Calculated properties

PBE gives the Cr-Sn compound CrSn₂ (space group C2/c, No. 15) a modulus of elasticity in shear of 39 GPa and a Young's modulus of 94 GPa.
r2SCAN gives the Sc-Cr-Be compound Sc₂CrBe₃ (space group R3̄m, No. 166) a modulus of elasticity in shear of 63 GPa and a Young's modulus of 151 GPa.
r2SCAN gives the Li-Ni-In compound LiNi₂In (space group Fm3̄m, No. 225) a modulus of elasticity in shear of 36 GPa and a Young's modulus of 98 GPa.
r2SCAN+rVV10 gives Tl2Pt3Se4 (space group P2/m) a modulus of elasticity in shear of 17 GPa and a Young's modulus of 46 GPa.
r2SCAN gives MgRuSi (magnesium ruthenium silicide) (space group P4/nmm, No. 129) a modulus of elasticity in shear of 56 GPa and a Young's modulus of 143 GPa.
PBE predicts that SrNbN2 (space group R-3m) (no spin) has a modulus of elasticity in shear of 121 GPa and a Young's modulus of 296 GPa.
r2SCAN gives TaMoN2 (space group P63/mmc) a modulus of elasticity in shear of 259.5 GPa and a Young's modulus of 628 GPa.
r2SCAN predicts that NaCaLuF₆ (sodium calcium lutetium fluoride) (space group P3, No. 143) has a modulus of elasticity in shear of 51 GPa and a Young's modulus of 129 GPa.
r2SCAN predicts that Ge2 N3 Na1 (space group Cmc2₁, No. 36) has a modulus of elasticity in shear of 86 GPa and a Young's modulus of 216 GPa.
r2SCAN+rVV10 gives Ge1 Te1 (space group R3̄m, No. 166) a modulus of elasticity in shear of 20.6 GPa and a Young's modulus of 49.7 GPa. In the lab, Ge1 Te1 (R3m) shows a shear modulus of 23.4 GPa (ultrasonic pulse-echo time of flight). In the lab, Ge1 Te1 (rhombohedral, R3m) shows a Young's modulus of 58.5 GPa (ceramic, 300 K, derived from ultrasonic sound velocities).
r2SCAN predicts that Al1 Ca2 O6 Sb1 (space group P2₁/c, No. 14) has a modulus of elasticity in shear of 106 GPa and a Young's modulus of 267 GPa.
r2SCAN+rVV10 gives RbK₃Pt₂C₄ (rubidium potassium platinum carbide) (space group P2₁/m, No. 11) a modulus of elasticity in shear of 20 GPa and a Young's modulus of 52 GPa.